Simulation summary

Compound & Symmetry & Functional & Remark & Volume [Å³ per atom] & expt. \\
\hline
Pb7O4(BO3)Br3 & C2/c, monoclinic & r2SCAN0 & - & 21.6 & volume 21.17 Å³/atom (293 K, diffraction) \\
UB4 & P4/mbm, tetragonal & HSEsol & - & 9.8 & volume 9.96 Å³/atom (diffraction) \\
ZnAs & Pbca, orthorhombic & PBEsol & - & 19.0 & volume 19.49 Å³/atom (300 K, diffraction) \\
chalcopyrite ZnSiP2 & I-42d, tetragonal & vdW-DF-cx & - & 18.9 & - \\
Cs2AgVS4 & Fddd, orthorhombic & r²SCAN & - & 31.6 & volume 30.87 Å³/atom (diffraction) \\
BaZnF4 & Cmc2_1, orthorhombic & PBE+D3 & - & 15.3 & volume 14.79 Å³/atom (10 K, diffraction) \\
spinel CdIn2O4 & Fd-3m, cubic & RPBE & - & 14.9 & volume 13.75 Å³/atom (diffraction) \\
Ni2TiSn & Fm-3m, cubic & OFR2 & - & 13.8 & volume 14.11 Å³/atom (diffraction) \\
BiCu3S3 & P2_12_12_1, orthorhombic & PBEsol & it relaxed far from the starting structure & 17.6 & volume 19.26 Å³/atom (diffraction) \\
Mg3(BO3)2 & Pnnm, orthorhombic & r2SCAN+rVV10 & - & 9.2 & volume 9.29 Å³/atom (diffraction) \\
PrRu4P12 & Im-3 & vdW-DF-cx & - & 15.4 & - \\
B2 ZrCo & - & PET-OMat (a learned potential that was trained on PBE), at its own relaxed structure and not DFT's & - & 16.3 & volume 16.09 Å³/atom (diffraction) \\
chalcopyrite AgAlSe2 & - & revPBE & - & 26.0 & volume 23.83 Å³/atom (diffraction) \\
Cu12Sb4S13 & I-43m & RPBE & - & 20.2 & volume 19.00 Å³/atom (295 K, diffraction) \\
ZrSe3 & P2_1/m, monoclinic & HSE06 & - & 25.8 & volume 23.89 Å³/atom (diffraction) \\
CaTaO2N & Pmc2_1, orthorhombic & PBEsol & - & 12.1 & - \\